First-principles data

crystal & space group & system & method & remark & highest optical phonon frequency at Γ [cm⁻¹] & experiment \\
\hline
ordered Sc₀.₅In₀.₃₇₅Al₀.₁₂₅N & Pm, no. 6 & - & MACE-MPA-0 (machine-learned potential) & without LO-TO splitting & 591 & - \\
C2Si3 & R-3m & - & PET-OMat-S (machine-learned potential) & without LO-TO splitting & 1047 & - \\
ScYN2 & P3m1 & on the lattice of ScInN2 & GGA-PBEsol & without LO-TO splitting & 592 & - \\
Zn3S2Se & Imm2 & - & GGA-PBEsol & without LO-TO splitting & 325 & - \\
CsCl-type CoSi & - & - & PW91 & without LO-TO splitting & 253 & CoSi (B20 cubic, P213): highest zone-centre phonon = 423.4 cm⁻¹ (single crystal, 40 K, inelastic neutron scattering) \\
ordered GeSe₀.₅Te₀.₅ & P4/mmm, no. 123 & at 1.5 GPa & AM05 & without LO-TO splitting & 110 & - \\
CuAu-ordered Ga₀.₅Al₀.₅As & - & +2% biaxial strain in the (001) plane & GGA-PBE & without LO-TO splitting & 347 & - \\
B2 W₀.₅Mo₀.₅ & Pm3̄m, no. 221 & - & GGA-PBE & without LO-TO splitting & 181 & - \\
GePd₆Si₂ & P6̄, no. 174 & - & PET-MAD-S 1.6 (machine-learned potential) & without LO-TO splitting & 357 & - \\
orthorhombic Ca₂Si & - & - & WC & without LO-TO splitting & 264 & - \\
NaAlSi & P4/nmm & +1.5% uniaxial strain along [001] & r²SCAN & without LO-TO splitting & 413 & - \\
LuTaO4 & Cmmm & - & GGA-PBEsol & without LO-TO splitting & 808 & - \\
hexagonal close-packed Os & - & +2.25% biaxial strain in the (0001) plane & r²SCAN & without LO-TO splitting & 223 & - \\
MgZn2N2 & P-3m1 & - & PET-OMAD-S (machine-learned potential) & without LO-TO splitting & 438 & - \\
C16 RhZr₂ & - & - & r²SCAN & without LO-TO splitting & 202 & - \\
tiemannite (HgSe) & - & +2.4% biaxial strain in the (001) plane & r²SCAN & doubtful: differences from other cells or methods may come from unequal k-meshes, smearings or other settings; without LO-TO splitting & 115 & unstrained HgSe (F-43m): highest zone-centre phonon = 133 cm⁻¹ (90 K, Raman scattering) \\
TaNbRu2Co2 & Imm2 & - & MACE-MPA-0 (machine-learned potential) & without LO-TO splitting & 310 & - \\
O₆PbSnSrZr & Pm, no. 6 & - & SevenNet-l3i5 (machine-learned potential) & without LO-TO splitting & 712 & - \\
NbO₆SnSr₂ & I4/m, no. 87 & - & MACE-MPA-0 (machine-learned potential) & without LO-TO splitting & 523 & - \\
ordered CuIn₀.₅Al₀.₅O₂ & P3̄m1, no. 164 & - & DFT-LDA & without LO-TO splitting & 777 & - \\
Al₂S₄Zn & Fd3̄m, no. 227 & - & GGA-PBEsol & without LO-TO splitting & 443 & - \\
wurtzite CdTe & - & +1% biaxial strain in the (0001) plane & DFT-LDA & without LO-TO splitting & 150 & unstrained CdTe (F-43m): highest zone-centre phonon = 141 cm⁻¹ (Raman scattering) \\
zinc-blende BP & F-43m & -2% uniaxial strain along [110] & GFN1-xTB (tight binding) & without LO-TO splitting & 804 & unstrained BP (zinc blende, F-43m): highest zone-centre phonon = 794 cm⁻¹ (300 K, Raman scattering) \\
Y2Ni2O3S3 & P-4m2 & - & CHGNet 0.3.0 (machine-learned potential) & without LO-TO splitting & 518 & - \\
Co₂HfV₂ & I4/mmm, no. 139 & - & MACE-MPA-0 (machine-learned potential) & without LO-TO splitting & 253 & - \\
Li₂O₆PTa & R3, no. 146 & - & GGA-PBEsol & without LO-TO splitting & 932 & - \\
WO3 & P4/nmm & +1.5% biaxial strain in the (001) plane, other dimensions held & PET-OMat-S (machine-learned potential) & doubtful: the result may have an error that comes from the set-up or the analysis; without LO-TO splitting & 640 & - \\
Si₂Sn & I4̄m2, no. 119 & -0.8% biaxial strain in the (110) plane & r²SCAN & without LO-TO splitting & 447 & - \\
MgSnN2 & R3m & - & GGA-PBE & without LO-TO splitting & 643 & - \\
PTa & I4₁md, no. 109 & - & GGA-PBE & without LO-TO splitting & 400 & highest zone-centre phonon = 410.9 cm⁻¹ (non-centrosymmetric body-centred tetragonal (NbAs type), single crystal, 300 K, polarized micro-Raman) \\
BaC₂CdO₆ & R3̄m, no. 166 & on the lattice of BaMgC2O6 & GGA-PBEsol & without LO-TO splitting & 1492 & - \\
ordered GaSb₀.₂₅As₀.₇₅ & P4̄3m, no. 215 & on the lattice of In4SbAs3 & GFN1-xTB (tight binding) & without LO-TO splitting & 177 & - \\